Crystal, Space group, Method, Result, expt.
Ir5Mn7, Pmmm, DFT (r2SCAN), magnetocrystalline anisotropy field from self-consistent r2SCAN calculations 4.4 T; dimensionless magnetic hardness calculated self-consistently with r²SCAN 2.89; self-consistent r2SCAN energy-product limit 14 kJ/m³; r²SCAN-calculated μ_0M_s 0.26 T, -
Bi3Sn2Cu, P-3m1, r²SCAN+rVV10, volume 31.6 Å³/atom, -
CsCl-type strontium oxide, -, DFT (r2SCAN), formation enthalpy -2.60 eV per atom, "SrO (Fm-3m): formation enthalpy -592 kJ/mol (298 K, Kubaschewski thermochemical tables)"
AuWTiHf, P4/nmm, DFT (r2SCAN), formation enthalpy -0.15 eV per atom, -